DFT results

- monoclinic Sr₈LuHf₇N₁₆ (C2/m): r2SCANh computed band gap 0.00 eV
- AuIn24As7Se24 (P1): DFT-HSE06 computed band gap 1.04 eV
- trigonal Li₂SnN₂ (P3̄m1): DFT-HSE06 computed band gap 3.24 eV
- scheelite-type ScVO4 (I41/a): DFT-HSE06 computed band gap 3.98 eV; vs experiment: ScVO4 (I41/amd): optical gap = 3.49 eV (77 K, lowest band of the luminescence excitation spectrum)
- TiSnO4 (P-421m): an optimally tuned hybrid with spin-orbit coupling computed band gap 3.87 eV
- trigonal silicon monotelluride (P3̄m1): DFT-HSE06 computed band gap 0.00 eV; vs experiment: SiTe (amorphous): optical gap = 1.24 eV (mobility edge to mobility edge transition, pump-probe reflectivity)
- tetragonal LaAu₂Al₂ (P4/nmm): DFT-r2SCAN computed band gap 0.00 eV
- Mg2BiN (Cmcm): DFT-HSE06 computed band gap 0.00 eV
- layered hexagonal MgMoN₂: DFT-HSE06 computed band gap 1.24 eV
- rhombohedral TaNbC₂ (R3̄m): DFT-PBEsol computed band gap 0.00 eV
- cubic CaY₂O₄ (Fd3̄m): DFT-HSE06 computed band gap 5.81 eV
- Ti5N2 (C2/c): DFT-r2SCAN computed band gap 0.00 eV
- trigonal Mg₂Al₂Se₅ (P3̄m1): DFT-HSE06 computed band gap 2.04 eV
- hexagonal LaNi₂Cu₃ (P6/mmm): DFT-r2SCAN computed band gap 0.00 eV; vs experiment: band gap = 0 eV (Haucke compound, a metal, no gap)
- LaCuSe2 (P21/c): DFT-HSE06 computed band gap 1.73 eV
- tetragonal HoAgTe₂ (P4̄2₁m): DFT-HSE06 (remark: 4f levels left out) computed band gap 1.43 eV
- hexagonal NbRu₃ (P6₃/mmc): DFT-r2SCAN computed band gap 0.00 eV; vs experiment: NbRu3 (phase not stated): band gap = 0 eV (a metal, no gap)
- orthorhombic ZrCuSi (Pnma): DFT-r2SCAN computed band gap 0.00 eV
- monoclinic Ag₂CdSiTe₃Se (Cm): DD-RSH-CAM with spin-orbit coupling computed band gap 1.23 eV
- orthorhombic RbTb₂Ag₃Te₅ (Cmcm): DFT-HSE06 (remark: 4f levels left out) computed band gap 1.54 eV
- alpha-BaCu₂S₂: DFT-r2SCAN computed band gap 1.33 eV; vs experiment: band gap = 2.3 eV (α)
- corundum-type gallium sesquioxide: DFT-HSE06 computed band gap 4.64 eV; vs experiment: band gap = 5.1 eV (α, corundum)
- tetragonal MgHgS₂ (I4̄2d): DFT-r2SCAN computed band gap 1.70 eV
- hexagonal barium aluminum oxide (P6₃22): DFT-HSE06 computed band gap 5.61 eV; vs experiment: BaAl2O4 (P63): optical gap = 6.5 eV (roughly, at 10 K, by ultraviolet excitation spectroscopy, on a powder)
- trigonal Ga₃₂Al₁₅AsO₇₂ (P3): DFT-r2SCAN computed band gap 2.47 eV
- orthorhombic MgCdSe₂ (Pna2₁): G0W0 with spin-orbit coupling computed band gap 3.03 eV
- hexagonal barium zirconium oxide (P6₃/mmc): DFT-r2SCAN computed band gap 3.66 eV; vs experiment: BaZrO3 (Pm-3m): band gap = 4.97 eV (powder, 295 K, diffuse reflectance)
- triclinic Ca₄Ti₃SnSi₄O₂₀ (P1̄): DFT-HSE06 computed band gap 4.99 eV
- orthorhombic MgZnS₂ (Pna2₁): DFT-HSE06 computed band gap 4.04 eV
- triclinic PtC₄O₂N₂H₁₀Cl₂ (P1̄): DFT-HSE06 computed band gap 4.32 eV
- Cu16GeSi7Se16S8 (Pm): r2SCANh computed band gap 1.41 eV
- cubic Cu₆MoO₈ (Pm3̄): DFT-HSE06 computed band gap 2.51 eV